Computed values

VTiCN [P4/mmm, no. 123] | GFN1-xTB (tight binding) | elastic modulus C44 119.0 GPa | Poisson's ratio (Voigt–Reuss–Hill average) 0.297 | longitudinal sound velocity v_l (polycrystalline) 8.088 km s⁻¹ | transverse wave speed c_T in a polycrystalline solid 4.347 km s⁻¹ | Debye temperature (elastic) 700.2 K
Mn3Co2O5 [R-3m] | rigid-ion Morse (force field) | elastic modulus C44 81.32 GPa | Poisson's ratio (Voigt–Reuss–Hill average) 0.256 | longitudinal sound velocity v_l (polycrystalline) 6.533 km s⁻¹ | transverse wave speed c_T in a polycrystalline solid 3.743 km s⁻¹ | Debye temperature (elastic) 567.7 K
bcc elemental chromium | PBEsol | elastic modulus C44 115.2 GPa | Poisson's ratio (Voigt–Reuss–Hill average) 0.283 | longitudinal sound velocity v_l (polycrystalline) 7.843 km s⁻¹ | transverse wave speed c_T in a polycrystalline solid 4.313 km s⁻¹ | Debye temperature (elastic) 640.1 K; vs measured: C44 = 100.7 GPa (bcc, 300 K), Poisson's ratio = 0.21 (bcc), longitudinal speed of sound = 6.608 km/s (polycrystal, 293 K), transverse speed of sound = 4.03 km/s (polycrystal, 293 K), Debye temperature = 630 K (bcc)
TiWAl₆ [P4/mmm, no. 123] | EAM (force field) (remark: doubtful: it relaxed to a cell whose proportions differ from the given one's by over 8%) | elastic modulus C44 32.28 GPa | Poisson's ratio (Voigt–Reuss–Hill average) 0.362 | longitudinal sound velocity v_l (polycrystalline) 4.896 km s⁻¹ | transverse wave speed c_T in a polycrystalline solid 2.279 km s⁻¹ | Debye temperature (elastic) 298.1 K
B1 vanadium(IV) carbide | vdW-DF-cx | elastic modulus C44 193.5 GPa | Poisson's ratio (Voigt–Reuss–Hill average) 0.218 | longitudinal sound velocity v_l (polycrystalline) 10.26 km s⁻¹ | transverse wave speed c_T in a polycrystalline solid 6.160 km s⁻¹ | Debye temperature (elastic) 981.0 K; vs measured: Poisson's ratio = 0.22 (298 K)
NbTiO₄ [P4/mmm, no. 123] | MACE-MPA-0 (machine-learned potential) | elastic modulus C44 14.34 GPa
TiZrCrN₃ [P3m1, no. 156] | MACE-MPA-0 (machine-learned potential) | elastic modulus C44 130.2 GPa | largest normal-mode wavenumber at the simulation cell's Brillouin-zone center 495.0 cm^-1 | Poisson's ratio (Voigt–Reuss–Hill average) 0.294 | longitudinal sound velocity v_l (polycrystalline) 7.819 km s⁻¹ | transverse wave speed c_T in a polycrystalline solid 4.225 km s⁻¹ | Debye temperature (elastic) 652.8 K
Cu2ZrPd [P4/mmm] | EAM (force field) | elastic modulus C44 80.88 GPa | Poisson's ratio (Voigt–Reuss–Hill average) 0.387 | longitudinal sound velocity v_l (polycrystalline) 4.543 km s⁻¹ | transverse wave speed c_T in a polycrystalline solid 1.952 km s⁻¹ | Debye temperature (elastic) 266.9 K
HgMnSSe [R3m] | PET-OMat-S (machine-learned potential) | elastic modulus C44 1.28 GPa | largest normal-mode wavenumber at the simulation cell's Brillouin-zone center 341.9 cm^-1 | Poisson's ratio (Voigt–Reuss–Hill average) 0.306
CuPtSb [F-43m] | PBE | elastic modulus C44 9.90 GPa | Poisson's ratio (Voigt–Reuss–Hill average) 0.476 | longitudinal sound velocity v_l (polycrystalline) 3.370 km s⁻¹ | transverse wave speed c_T in a polycrystalline solid 0.715 km s⁻¹ | Debye temperature (elastic) 90.51 K
InVC₂ [P6₃mc, no. 186] | PET-OMat-S+D3(BJ) (machine-learned potential) | elastic modulus C44 23.26 GPa | Poisson's ratio (Voigt–Reuss–Hill average) 0.383 | longitudinal sound velocity v_l (polycrystalline) 5.939 km s⁻¹ | transverse wave speed c_T in a polycrystalline solid 2.584 km s⁻¹ | Debye temperature (elastic) 362.3 K
SmYAu2Bi4 [P4mm] | MACE-MPA-0 (machine-learned potential) | elastic modulus C44 16.78 GPa
InGa3Sb4 [P3m1] | PBE (remark: doubtful) | elastic modulus C44 20.67 GPa | Poisson's ratio (Voigt–Reuss–Hill average) 0.269 | empirically predicted hardness H_V 3.448 GPa | longitudinal sound velocity v_l (polycrystalline) 3.700 km s⁻¹ | transverse wave speed c_T in a polycrystalline solid 2.081 km s⁻¹ | Debye temperature (elastic) 217.3 K
Cd₃BeS₃Se [P3m1, no. 156] | PET-MAD-S 1.6 (machine-learned potential) | elastic modulus C44 15.53 GPa | Poisson's ratio (Voigt–Reuss–Hill average) 0.400 | longitudinal sound velocity v_l (polycrystalline) 4.072 km s⁻¹ | transverse wave speed c_T in a polycrystalline solid 1.659 km s⁻¹ | Debye temperature (elastic) 195.7 K
MnFeNi2 [I-4m2] | MEAM (force field) | elastic modulus C44 79.01 GPa | Poisson's ratio (Voigt–Reuss–Hill average) 0.338 | longitudinal sound velocity v_l (polycrystalline) 5.516 km s⁻¹ | transverse wave speed c_T in a polycrystalline solid 2.731 km s⁻¹ | Debye temperature (elastic) 403.3 K
wurtzite gallium(III) antimonide [P6₃mc, no. 186], at the lattice parameters of AlSb | PBE (remark: doubtful) | elastic modulus C44 22.53 GPa | Poisson's ratio (Voigt–Reuss–Hill average) 0.257 | longitudinal sound velocity v_l (polycrystalline) 3.852 km s⁻¹ | transverse wave speed c_T in a polycrystalline solid 2.203 km s⁻¹ | Debye temperature (elastic) 234.3 K; vs measured: unstrained GaSb (F-43m): longitudinal speed of sound = 4.26 km/s (298 K), transverse speed of sound = 2.52 km/s, Debye temperature = 265 K (bulk value); unstrained GaSb (sphalerite, F-43m): Poisson's ratio = 0.3
WTi₂V₂C₅ [R3m, no. 160] | PET-MAD-S 1.6 (machine-learned potential) | elastic modulus C44 194.8 GPa
YSc2N3 [P-3m1] | PET-OMAD-S+D3(BJ) (machine-learned potential) | elastic modulus C44 163.2 GPa | Poisson's ratio (Voigt–Reuss–Hill average) 0.188 | longitudinal sound velocity v_l (polycrystalline) 8.877 km s⁻¹ | transverse wave speed c_T in a polycrystalline solid 5.502 km s⁻¹ | Debye temperature (elastic) 791.7 K
ZrPtNiSi₂ [I4̄m2, no. 119] | MACE-MPA-0 (machine-learned potential) | elastic modulus C44 82.88 GPa | Poisson's ratio (Voigt–Reuss–Hill average) 0.317 | longitudinal sound velocity v_l (polycrystalline) 5.559 km s⁻¹ | transverse wave speed c_T in a polycrystalline solid 2.880 km s⁻¹ | Debye temperature (elastic) 390.7 K
PbTiI6 [R3] | PET-OMat-S+D3(BJ) (machine-learned potential) | elastic modulus C44 6.96 GPa | Poisson's ratio (Voigt–Reuss–Hill average) 0.263
Hf3V2CN4 [R3m] | PET-OMat-S (machine-learned potential) | elastic modulus C44 154.9 GPa | Poisson's ratio (Voigt–Reuss–Hill average) 0.255 | longitudinal sound velocity v_l (polycrystalline) 6.213 km s⁻¹ | transverse wave speed c_T in a polycrystalline solid 3.564 km s⁻¹ | Debye temperature (elastic) 533.8 K
GaAl2N2As [P3m1] | PET-OMat-S (machine-learned potential) | elastic modulus C44 46.39 GPa
PbSi2Ge3 [I-4m2] | MACE-MPA-0 (machine-learned potential) | elastic modulus C44 24.06 GPa
B1 hafnium(III) nitride | r²SCAN | elastic modulus C44 131.3 GPa | Poisson's ratio (Voigt–Reuss–Hill average) 0.254 | longitudinal sound velocity v_l (polycrystalline) 6.117 km s⁻¹ | transverse wave speed c_T in a polycrystalline solid 3.512 km s⁻¹ | Debye temperature (elastic) 514.8 K; vs measured: C44 = 150 GPa (rock salt), Poisson's ratio = 0.25 (cubic), Debye temperature = 421 K (calorimetric)